Calculated properties

## tetragonal ordered Hf0.5Ti0.5O2 in I-4m2, No. 119, P = 10 GPa
PBE0 results
calculated minimum direct band gap: 5.002 eV

## orthorhombic magnesium silicon nitride in Pna21, No. 33
HSE06@PBE results
calculated minimum direct band gap: 5.778 eV
measured: MgSiN2 (Pna21): smallest direct gap 6.35 eV (film, optical transmittance)

## Ga5AlN6 in R3
PBE results
calculated minimum direct band gap: 2.097 eV

## hexagonal Sc2InAlO6 in P-6m2, No. 187
rSCAN results
calculated minimum direct band gap: 3.297 eV

## InGa3O6 in Cm, at 4.5 GPa
HSE06@PBE results
calculated minimum direct band gap: 3.610 eV
measured: In0.5Ga1.5O3 (alloy, monoclinic beta-Ga2O3 type (dominant), C2/m): band gap 4.55 eV (film)

## orthorhombic K2Se3 (dipotassium triselenide) in Cmc21, No. 36, (010) plane strained biaxially by -3%
HSE06@PBE results
calculated minimum direct band gap: 1.394 eV

## monoclinic Ge2SiN4 in P21/m, No. 11, (001) plane strained biaxially by +1.5%
PBE0@PBE results
calculated minimum direct band gap: 5.084 eV

## hexagonal K3P (tripotassium phosphide) in P63/mmc, No. 194, +5.4% [1-100]/[0001] shear strain
PBE0 results
calculated minimum direct band gap: 1.596 eV

## tetragonal TaO2Cl (tantalum dioxide chloride) in P4/mmm, No. 123
PW91 results
calculated minimum direct band gap: 2.158 eV

## monoclinic MgCdZn2Te4 in Pm, No. 6, (001) plane strained biaxially by -2.25%
HSE06 results
calculated minimum direct band gap: 1.976 eV

## rhombohedral YAlB2N4 in R3m, No. 160
PBE results
calculated minimum direct band gap: 1.967 eV

## trigonal ordered W0.5Mo0.5O2 in P-3m1, No. 164
PBE results
calculated minimum direct band gap: 1.253 eV

## cubic K2SnF6 (dipotassium hexafluorostannate) in Fm-3m, No. 225
LDA results
calculated minimum direct band gap: 5.552 eV

## Hf2SnGeO8 in Cmmm, +0.5% biaxial strain in the (001) plane
PBEsol results
calculated minimum direct band gap: 1.909 eV

## BaSrTi2O6 in Amm2
PW91 results
calculated minimum direct band gap: 2.083 eV
measured: BaSrTi2O6 (alloy, Pm-3m): smallest direct gap 3.96 eV (film, optical transmittance)

## monoclinic ordered MoS0.75Te1.25 in Cm, No. 8, ε_[100] = -0.75%, uniaxial
r2SCAN+rVV10 results
calculated minimum direct band gap: 0.318 eV

## orthorhombic AlGaAsP in Pmm2, No. 25
HSE06@PBE results
calculated minimum direct band gap: 2.145 eV

## rhombohedral Rb4PtPdF12 in R-3m, No. 166, (0001) plane strained biaxially by -2.4%
HSE06 results
calculated minimum direct band gap: 3.556 eV

## hexagonal InGaO3
GLLB-SC results
calculated minimum direct band gap: 3.767 eV
measured: InGaO3 (β-Ga2O3 type, C2/m): band gap 3.3 eV (approximate)

## monoclinic Pb3Zr2TiO9 in Cm, No. 8, ε_[001] = +2.25%, uniaxial
PBE results
calculated minimum direct band gap: 2.965 eV

## marcasite iron ditelluride in Pnnm, No. 58, -3% strain along the [010] axis, no transverse cell relaxation
r²SCAN results
calculated minimum direct band gap: 0.862 eV

## cubic trilithium bismuthide in Fm-3m, No. 225
r2SCAN0 results
calculated minimum direct band gap: 2.675 eV

## rhombohedral ordered In1.5Ga0.5S3 in R3, No. 146
HSEsol results
calculated minimum direct band gap: 1.456 eV

## LaAgO2 in R-3m
HSE06@PBE results
calculated minimum direct band gap: 4.549 eV

## InAl2PAs2 in Imm2
GW (G0W0@PBE) results
calculated minimum direct band gap: 2.094 eV

## TiSiO4 in Cmmm, on the lattice of SiGeO4
GW (G0W0@LDA) results
calculated minimum direct band gap: 2.985 eV

## monoclinic ordered In0.5Al1.5O3 in Cm, No. 8
SCAN results
calculated minimum direct band gap: 3.922 eV

## monoclinic YSc2AlN4 in Cm, No. 8
PBE+rVV10L results
calculated minimum direct band gap: 1.180 eV

## orthorhombic InAl2P3 in Cmc21, No. 36, (001) plane strained biaxially by -1.5%
HSE06@PBE results
calculated minimum direct band gap: 2.895 eV

## thortveitite-type Cd2As2O7 in C2/m
HSE06@PBE results
calculated minimum direct band gap: 3.625 eV

## monoclinic GaAlO3 in Cm, No. 8, (100) plane strained biaxially by -0.75%
PBE0@PBE results
calculated minimum direct band gap: 5.904 eV
measured: GaAlO3 (alloy, R-3c): band gap 6.45 eV (film, XPS energy-loss onset)

## tetragonal KC in I41/acd, No. 142
HSE06@PBE results
calculated minimum direct band gap: 4.513 eV